Calculated properties

1. CoCu (P-6m2, no. 187): MACE-MPA-0 (machine-learned potential) lowest optical-branch frequency at the BZ center (negative for an imaginary mode) 109.6 cm⁻¹
2. AuGaSeTe (R3m), +0.5% biaxial strain in the (0001) plane: vdW-DF-cx density of electronic states g(E) within roughly 0.2 eV on either side of the Fermi level 0.189 states/eV per atom, average electron speed at the Fermi level 3.843 10⁵ m/s
3. Fe3AlGe (Pm-3m, no. 221): PET-OMat-S (machine-learned potential) (remark: without LO-TO splitting) highest phonon wavenumber at q = 0 (without LO–TO splitting) 476 cm⁻¹
4. NiTa2 (Fm-3m): SevenNet-l3i5 (machine-learned potential) lowest optical-branch frequency at the BZ center (negative for an imaginary mode) 138.8 cm⁻¹
5. GeSSe (P3m1, no. 156): PBE+D3(BJ) incompressibility 39 GPa
6. rocksalt SnSe: PBE+SOC volume per atom 27.7 Å³ per atom [experiment: volume = 27.27 Å³/atom (diffraction)]
7. cubic perovskite SrCoO3, biaxially strained by -2% in the (001) plane: rSCAN volume per atom 10.8 Å³ per atom [experiment: unstrained SrCoO3 (Pm-3m): volume = 11.23 Å³/atom (diffraction)]
8. GeSi2C2Sn (Imm2, no. 44), (010)-plane biaxial strain: +1.5%, cell clamped out of plane: DFT-PBEsol density of electronic states g(E) within roughly 0.2 eV on either side of the Fermi level 0.269 states/eV per atom, strain energy 6.183 meV per atom, mean in-plane stress σ∥ (positive = tensile) 4.478 GPa
9. PtAsF (P3m1, no. 156), P = 2 GPa: DFT (LDA) theoretical direct band gap 1.374 eV
10. PtZrSe4, 2D form: DFT-HSE06 theoretical band-gap energy 0.68 eV
11. ZrSnTe (P4/nmm, no. 129), in the ZrGeTe lattice: AM05 theoretical band-gap energy 0.00 eV
12. Ge11Sn (Cm, no. 8): MS2 (remark: doubtful) density of electronic states g(E) within roughly 0.4 eV on either side of the Fermi level 0.049 states/eV per atom